Simulation summary

DFT-PBEsol predicts that Mn2LaGe2 in I4/mmm, #139 (biaxially strained by -4.5% in the (001) plane) has a magnetization M of 0.81 μB per atom. In experiments on unstrained Mn2LaGe2 (I4/mmm), the saturation moment per atom is 0.624 μB (single crystal, 10 K, SQUID magnetometry).
DFT-PBE gives Pt2Pd3Fe5 in R-3m, #166 a magnetization M of 1.71 μB per atom.
WC predicts that RuCo in Pm-3m, #221 has a magnetization M of 0.83 μB per atom.
DFT-PBEsol predicts that RuTiO4 in Pmn21, #31 (-0.75% [001] uniaxial strain) has a magnetization M of 0.01 μB per atom.
DFT (LDA) gives CuNi4La in P-6m2, #187 (+1.5% [0001] uniaxial strain) (remark: doubtful) a magnetization M of 0.00 μB per atom.
LAK predicts that NbIr2RuO8 in Cmm2, #35 has a magnetization M of 0.08 μB per atom.
DFT (LDA) predicts that CaMnSi in P4/nmm (+1.5% uniaxial strain along [001], other dimensions held) has a magnetization M of 0.62 μB per atom.
DFT-PBE gives Ni3PtCo3Fe in P4mm, #99 (-1% [001] uniaxial strain) a magnetization M of 1.27 μB per atom.
DFT-PBE gives Fe2BiMnO6 in R3, #146 (external pressure of 3 GPa) a magnetization M of 0.34 μB per atom.
MS2 predicts that Fe3MoSr4O12 in P4/mmm, #123 has a magnetization M of 0.21 μB per atom.
DFT-PBEsol predicts that ErVO4 (erbium orthovanadate) in I-4m2, #119 (at the lattice parameters of ErTaO4) has a magnetization M of 0.50 μB per atom.
DFT-PBE gives Cu3Co3Fe2 in P4mm, #99 (biaxially strained by +3.6% in the (001) plane) a magnetization M of 1.26 μB per atom.
DFT-PBEsol gives Co2SrP2 in I4/mmm, #139 (+1.6% [001] uniaxial strain) a magnetization M of 0.11 μB per atom.
DFT-r2SCAN gives GeTi2O4 in Fd-3m a magnetization M of 0.28 μB per atom.
DFT-PBEsol predicts that a 2D form of NbCrTe4 has a magnetization M of 0.41 μB per atom.
DFT-r2SCAN predicts that HfVN2 in Imm2 has a magnetization M of 0.25 μB per atom.
DFT-r2SCAN predicts that LuNi5 in P6/mmm (+2% uniaxial strain along [1-100]) has a magnetization M of 0.32 μB per atom.
DFT-r2SCAN predicts that Zr2CoO5 in Cmcm, #63 has a magnetization M of 0.38 μB per atom.
revPBE gives CoFe4 in I4/mmm, #139 a magnetization M of 2.33 μB per atom.
DFT-r2SCAN predicts that CrHgRb2F6 in Fm-3m, #225 has a magnetization M of 0.25 μB per atom.
DFT-PBEsol gives MoBiCrSb3 in Pm, #6 (-1.2% [100] uniaxial strain) a magnetization M of 0.51 μB per atom.
DFT (LDA) predicts that PtCo3Rh in R3m, #160 (biaxially strained by +1.6% in the (0001) plane) has a magnetization M of 1.11 μB per atom.
DFT-HSE06 gives Sr2RuNbO6 in P4/mmm a magnetization M of 0.11 μB per atom.
DFT-PBE predicts that BaMnSbBi in I4/mmm, #139 has a magnetization M of 0.00 μB per atom.
DFT-PBE gives Ti3Ba3O8 in C2/m, #12 (+1% [100] uniaxial strain) a magnetization M of 0.14 μB per atom.
PBE+U predicts that Cr3MnCa2O9 in P21/m, #11 has a magnetization M of 0.73 μB per atom.
DFT-r2SCAN gives L10 FePt in P4/mmm a magnetization M of 1.77 μB per atom. As measured, it has a net moment of 1.7 μB/atom.
DFT-PBEsol gives NbVO4 in Cmmm, #65 a magnetization M of 0.31 μB per atom.
r²SCAN+rVV10 predicts that Ga3Nd in Pm-3m, #221 (biaxially strained by -0.8% in the (001) plane) has a magnetization M of 0.00 μB per atom.
DFT-PBE predicts that ordered Hf0.5Ti0.5N in P-6m2, #187 has a magnetization M of 0.17 μB per atom.
DFT-PBEsol gives Mn2BaSb2 in I4/mmm, #139 (under uniaxial strain of +2.4% in the [110] direction, other dimensions fixed) (remark: not the ground state) a magnetization M of 1.44 μB per atom.
DFT (LDA) gives NiMnTe2 in P-3m1, #164 a magnetization M of 0.77 μB per atom.